* Nb2C [Pnma]: OFR2 lattice constant a 10.951 Å, lattice constant b 3.086 Å, lattice constant c 4.962 Å
* Bi2CdS4 [C2/m]: DFT-PBE volume 25.7 Å³/atom
* tetragonal Ru2Ge3, on the r2SCAN structure: mTASK calculated least direct gap 0.43 eV [experimental value: band gap 0.34 eV (high-temperature, thermal gap)]
* orthorhombic CaSnO3: B3LYP elastic constant C33 261 GPa, elastic constant C44 78.6 GPa, elastic constant C66 95.3 GPa
* Pb4Ga4GeS12 [P-42_1c], on the r2SCAN structure: GLLB-SC calculated least direct gap 4.07 eV [experimental value: band gap 2.35 eV (tetragonal, approximate)]
* tetragonal FeSe: revTPSS longitudinal speed of sound 2.87 km/s, transverse speed of sound 1.84 km/s, Debye temperature 191 K [experimental value: Debye temperature 210 K (calorimetric, specific heat)]
* Sr3Cu2Sc2O5S2 [I4/mmm]: BEEF-vdW calculated band gap 1.77 eV [experimental value: optical gap 3.1 eV (at an unstated temperature)]
* KEuPSe4 [P2_1/m]: LAK formation energy -1.10 eV/atom
* spinel CdIn2O4 [Fd-3m]: HSEsol lattice constant a 9.109 Å [experimental value: a = 9.166 Å (spinel, powder)]
* Ta5Ge3 [I4/mcm]: AM05 lattice constant a 6.589 Å, lattice constant c 11.947 Å [experimental value: a = 6.6, c = 12.01 Å (α, tetragonal)]
* Hf2InC MAX phase [P6_3/mmc]: PBE+D3 volume 17.4 Å³/atom
* type-I clathrate Ba4Cu3Ge20: rev-vdW-DF2 formation energy -0.32 eV/atom
* Tl2SnS3 [C2/m]: BEEF-vdW formation energy -0.45 eV/atom
* C14 ScMn2 [P6_3/mmc]: vdW-DF-cx (remark: in its own antiferromagnetic order) magnetic moment 0.00 μB/atom
* Sr2YNbO6 [P21/c]: hybrid DFT (HSE06) calculated least direct gap 4.97 eV [experimental value: band gap 3.9 eV (powder, diffuse reflectance)]
* orthorhombic LiGaSe2: DFT (r2SCAN) cohesive energy 3.42 eV per atom
* Be3Al2Si6O18 [P6/mcc]: rev-vdW-DF2 volume 11.9 Å³/atom [experimental value: volume 11.63 Å³/atom (diffraction)]
* alpha-MnSO4: DFT (r2SCAN) formation energy -1.73 eV/atom [experimental value: formation enthalpy -1.8402 eV/atom (298 K)]
* TbFeO3 [Pnma]: PBE0 (remark: in its own antiferromagnetic order; 4f moments left out) magnetic moment 0.00 μB/atom
* Ba2EuSbO6 [Fm-3m]: HSE06+D3 calculated least direct gap 3.78 eV
* zinc-blende CdTe [F-43m]: revPBE electronic permittivity 8.86 [experimental value: electronic permittivity 7.2 (optical dielectric constant)]
* Tl2TeBr6 [P4/mnc]: AM05 volume 34.5 Å³/atom [experimental value: volume 33.10 Å³/atom (diffraction)]
* defect stannite HgIn2Te4: vdW-DF2 isotropic shear modulus 10.4 GPa, isotropic Young's modulus 26.8 GPa, isotropic Poisson's ratio 0.291, elastic constant C11 30.8 GPa, elastic constant C12 20.4 GPa, elastic constant C13 15.6 GPa [experimental value: C11 43.1 GPa (defect stannite, single crystal, 77 K or room temperature, ultrasonic pulse superposition), C12 25.4 GPa (defect stannite, single crystal, 77 K or room temperature, ultrasonic pulse superposition), C13 21.8 GPa (defect stannite, single crystal, ultrasonic pulse superposition)]
* GdRu2 [P6_3/mmc]: r2SCAN+rVV10 lattice constant a 5.245 Å, lattice constant c 8.908 Å [experimental value: a = 5.276, c = 8.904 Å (MgZn2 type (C14))]